Calculated properties

Li_Mg in ordered Mg0.5Zn0.5Se (space group Pmc21) was studied in r2SCAN, against HSE06's band edges, where its defect's acceptor level, above the valence-band top equals 0.57 eV, its defect's deepest level, from the nearer band edge equals 0.57 eV, its peak energy of the acceptor's emission equals 1.89 eV and its defect's classical barrier to capture equals 1.81 eV.
Within r2SCAN+rVV10, the (100) facet of Al2 In2 Pd7 Pt1 (space group Pm) is found to have a surface energy of 1.79 J/m2.
Within a learned potential, on a structure that the potential relaxed and DFT didn't, Cu3 Ni5 W1 (space group Pmmn) is found to have a volume by a learned potential, on a structure that it relaxed and DFT didn't of 11.39 Å³ per atom, a formation energy by a learned potential, on a structure that it relaxed and DFT didn't of -0.008 eV per atom and an energy above rivals by a learned potential, on a structure that it relaxed and DFT didn't of 32 meV per atom.
Within r2SCAN, Au2 Cu3 Y1 (space group R3m) is found to have a density of 11.72 g/cm³, an energy above competing phases of 48 meV/atom, a cohesive energy of 4.19 eV/atom and a states at Fermi level of 0.45 per eV per atom.
In the lab, GaP (F-43m) shows a shear modulus of 55.3 GPa (isotropic average of measured elastic constants) and a Young's modulus of 142 GPa. wurtzite GaP (space group P63mc) was studied in r2SCAN, where its shear modulus equals 57 GPa and its Young's modulus equals 141 GPa.
Within r2SCAN+rVV10, Gd1 Nb1 Sc22 Se24 Te12 (space group Pm) is found to have a shear modulus of 31 GPa and a Young's modulus of 76 GPa.
RbPa3O8 (space group R-3m) was studied in r2SCAN+rVV10, where its volume equals 15.0 Å³/atom.
Within PBEsol, C3 Mg1 N2 Ti4 (space group R-3m) is found to have a net magnetic moment of 0.00 μB/atom.
Li2AgAsS4 (space group I-4) was studied in r2SCAN+rVV10, where its density equals 3.22 g/cm³, its energy above competing phases equals 17 meV/atom and its cohesive energy equals 3.39 eV/atom.
Within r2SCAN+rVV10, Al1 As1 Mg1 Te1 (space group Pca21) is found to have a density of 3.85 g/cm³, an energy above competing phases of 67 meV/atom and a cohesive energy of 3.53 eV/atom.
The (001) facet of ordered Hf0.5Zr0.5O2 (space group P-1) was studied in r2SCAN, where its adsorption energy of CO by r2SCAN equals -0.72 eV, its adsorption energy of H2O by r2SCAN equals -1.81 eV and its adsorption energy of CO less that of H2O by r2SCAN equals 1.09 eV.
Within LDA, the (010) facet of Cd1 Hg1 Pd4 Y1 (space group Cmmm) is found to have a work function of 4.65 eV.
Ba6 Nb4 O19 Ti4 (space group Cm) was studied in r2SCAN, where its net magnetic moment equals 0.00 μB/atom.
Within r2SCAN, NaNi9Al10 (space group P3m1) (no spin) is found to have a theoretical band gap of 0.00 eV.
NdMg5Ni (space group Cmcm) was studied in r2SCAN, where its bulk modulus equals 49 GPa.
Interstitial H in Bi2Ge3O9 (space group P63/m) was studied in r2SCAN, where its binding energy of one added H atom equals -1.69 eV, its volume that one added H atom takes up equals 9.4 Å³ and its change of the cell's net moment with one H atom added equals 1 μB.